Calculated properties

hexagonal Sc2ZrO in P63/mmc, no. 194, (10-10) surface, 5.4 Å thick film | vdW-DF3-opt1 (remark: doubtful: it includes the strain energy of another functional's geometry) | E_surf: 1.7 J m⁻²
cubic RuSeTe in P213, no. 198, (0 0 1) surface, 6.2 Å thick film | HSE06 | theoretical VBM–CBM gap: 1.6 eV
CaGe2O5 in P-1, Re substituting for Ge (site 1 of 3), 1 in 8 | evGW0@r2SCAN | theoretical largest E_g near the Fermi energy: 3.087 eV | theoretical energy gap between occupied and unoccupied states: 3.087 eV
TaWO4, film, in (100) orientation,, film thickness ca. 8 Å, Miller indices {001} in the underlying tetragonal lattice, Nb substitution at the outermost Ta positions | r2SCAN (remark: doubtful: the cells may differ in a second way, such as a distortion that only some of them made, so their differences needn't come from the stated change) | vacuum work function: 3.5 eV
hexagonal La5Sn3Br in P63/mcm, no. 193, neutral point defect V_La (7-fold site), 36-atom supercell, elemental reference states | mBEEF (remark: doubtful: it includes the strain energy of another functional's geometry) | defect formation energy: 2.1 eV
rhombohedral ZrTi6Si4 in R-3m, no. 166 | PBEsol | E_form: -0.7 eV per atom
Pd4AgSn, film, in (100) orientation,, ca. 8 Å thick, in the ordered crystal's own setting, outermost Pd sites occupied by Au | WC (remark: doubtful) | density of states N(E) averaged over approximately E_F ± 0.2 eV: 0.345 states/eV per atom
rhombohedral LaFeO3 | r2SCAN | density of states N(E) averaged over approximately E_F ± 0.4 eV: 0.206 states/eV per atom | spin polarization ratio near the Fermi energy: -29.87 % | largest on-site spin moment: 4.107 μB [lab value: LaFeO3 (orthorhombic perovskite, Pnma): ordered moment 4.6 μB (for Fe)]
tetragonal Zr2InGa2 in P4/mbm, no. 127, neutral point defect In_Ga, 30-atom supercell, elemental reference states | r2SCAN | defect formation energy: 1.1 eV
tetragonal Co2PtNi2 in I4/mmm, no. 139, (1 1 0) surface, 7.3 Å thick film | HSE03 (remark: doubtful: it includes the strain energy of another functional's geometry) | E_surf: 1.3 J m⁻²
tetragonal Zr2NiCu3Si4 in P-4m2, no. 115, point defect Pd_Cu (site 1 of 3), sublattice concentration 1/12 | r2SCAN | energy of substitution: -0.5 eV
orthorhombic GaTaO4 in Pbcn, no. 60, (0 1 0) surface, 11.6 Å thick film | HSE06 | electron affinity (EA): 3.3 eV
cubic NpCo2 in Fd-3m, no. 227, neutral point defect V_Co, supercell of 24 atoms, under neptunium-rich conditions | r2SCAN (remark: doubtful: it includes the strain energy of another functional's geometry) | defect formation energy: 1.6 eV
tetragonal YbRu2Si2 in I4/mmm, no. 139 | HSE06 (remark: doubtful: it includes the strain energy of another functional's geometry) | E_form: -0.8 eV per atom
tetragonal ordered TaW0.5Mo1.5N2 in P4mm, no. 99, (1 1 0) surface, 6.4 Å thick film | HSE06 | density of states N(E) averaged over approximately E_F ± 0.2 eV: 0.299 states/eV per atom
tetragonal LaRh4Sn6 in I-42m, no. 121 | BLYP | density of states N(E) averaged over approximately E_F ± 0.4 eV: 0.459 states/eV per atom